- Cs3 Cu3 Sb2 (No. 166): r²SCAN computed band gap E_g 1.54 eV
- Cl6 O3 P2 (No. 1): r²SCAN+D4 cell volume per atom 24.5 Å³/atom
- N2 Te1 Th2 (No. 139): rev-vdW-DF2 total magnetic moment per atom 0.00 μB/atom
- Cr2 O10 V7 (No. 2): r²SCAN+U computed band gap E_g 0.97 eV
- T′-La2CuO4 (I4/mmm): GGA-PBE total magnetic moment per atom 0.00 μB/atom
- Ag1 F6 K1 Ni2 (No. 26): r²SCAN+U cell volume per atom 12.5 Å³/atom
- BIBO (No. 5): r²SCAN+rVV10, quasi-harmonic to first order average linear CTE at 300 K (r2SCAN) 13.1 ×10⁻⁶ K⁻¹, average linear thermal expansion coefficient from 300 to 1000 K calculated with r2SCAN 14.3 ×10⁻⁶ K⁻¹, thermodynamic Gruneisen parameter γ_th at T = 300 K from the r2SCAN meta-GGA 0.53, α_V B_T (300 K, r²SCAN) 1.15 MPa/K; vs lab value: linear thermal expansion coefficient 50.4 10⁻⁶/K (along b, 298.15 to 572.65 K, principal coefficient α2)
- BeSi4As2 (I41/amd): r²SCAN density ρ 3.30 g/cm3, energy relative to competing phases 14 meV atom⁻¹, cohesive energy 4.19 eV/atom
- F2 K1 Li1 (No. 129): r²SCAN0 formation enthalpy -3.10 eV/atom
- Cr5 O16 V3 (No. 1): r²SCAN+U formation enthalpy -2.26 eV/atom
- Ag2 La1 (No. 74): r²SCAN cell volume per atom 24.4 Å³/atom
- Fe3 Li2 O8 Sb1 (No. 9): a test of r²SCAN+U's magnetic order (no splitting calculated) mean AM spin splitting at the HSE06 level 0.000 eV